First-principles data

1. Ba7F12Cl2 in P-6, Te substituting for Cl (18-fold site), 1 in 4: N12-SX computed width of the largest electronic gap close to E_F 4.123 eV, computed energy gap between occupied and unoccupied states 1.047 eV, net spin magnetization integrated over the cell 1 μ_B, highest spin magnetic moment among all atomic sites 0.581 μ_B
2. In₂GaBAs₄ in Pm: r2SCANh (remark: doubtful) computed width of the largest electronic gap close to E_F 0.232 eV, computed energy gap between occupied and unoccupied states 0.232 eV
3. NaGaAs in C2/m: r2SCAN computed width of the largest electronic gap close to E_F 0.448 eV, computed energy gap between occupied and unoccupied states 0.448 eV
4. CaY2Se4 in P2/m, Bi substituting for Se (4-fold site), 1 in 16: r2SCAN0 computed width of the largest electronic gap close to E_F 1.592 eV, computed energy gap between occupied and unoccupied states 1.592 eV, net spin magnetization integrated over the cell 1 μ_B, highest spin magnetic moment among all atomic sites 0.434 μ_B
5. Mg₃HgSe₄ in P4̄3m, sulfur substitutional on selenium (SSe), site fraction 1/16: DD-RSH-CAM computed width of the largest electronic gap close to E_F 2.874 eV, computed energy gap between occupied and unoccupied states 2.874 eV
6. cubic perovskite MgTlF₃, neutral vacant thallium site (VTl), 40-atom simulation cell: PBE0 (remark: doubtful: differences from other cells or methods may come from unequal k-meshes, smearings or other settings) computed width of the largest electronic gap close to E_F 5.277 eV, net spin magnetization integrated over the cell 1 μ_B, highest spin magnetic moment among all atomic sites 0.113 μ_B
7. Zn₂PBr in I4̄2d, silicon substitutional on phosphorus (SiP), site fraction 1/10: HSE06 computed width of the largest electronic gap close to E_F 1.820 eV, computed energy gap between occupied and unoccupied states 0.000 eV, net spin magnetization integrated over the cell 1 μ_B, highest spin magnetic moment among all atomic sites 0.249 μ_B
8. NaAgV₂O₄F₄ in P2/c, lead substitutional on silver (Pb(Ag)), site fraction 1/4: r2SCAN+rVV10 computed width of the largest electronic gap close to E_F 1.496 eV, computed energy gap between occupied and unoccupied states 0.000 eV
9. 2H-SnS2 in P-3m1, Au substituting for Sn, 1 in 9: DD-RSH-CAM (remark: doubtful: the k-mesh, or the interpolation on it, may be too coarse) computed width of the largest electronic gap close to E_F 0.391 eV, net spin magnetization integrated over the cell 0.000 μ_B, highest spin magnetic moment among all atomic sites 0.000 μ_B; vs measured: SnS2 (P-3m1): band gap = 2.28 eV (single crystal, p-type, halogen-free vapor transport, 5% excess sulfur)
10. Ca₄Y₇PbO₁₆ in Cm, near pair: B1WC computed width of the largest electronic gap close to E_F 2.819 eV, computed energy gap between occupied and unoccupied states 2.819 eV
11. Li8TeSe3O16 in P2, neutral Li vacancy (site 5 of 5), 28-atom cell: GW (G₀W₀@r2SCAN) (remark: doubtful: the cell, or its vacuum, may be too small for this result) computed width of the largest electronic gap close to E_F 3.715 eV, computed energy gap between occupied and unoccupied states 3.715 eV
12. Sb₄O₅Br₂ in P2₁/c, neutral vacant antimony site (VSb) (3-fold site), 44-atom simulation cell: HSE06 computed width of the largest electronic gap close to E_F 1.388 eV, computed energy gap between occupied and unoccupied states 0.759 eV, net spin magnetization integrated over the cell 1 μ_B, highest spin magnetic moment among all atomic sites 0.188 μ_B; vs measured: undoped Sb4O5Br2 (P21/c): band gap = 3.4 eV (powder, UV-vis absorption edge)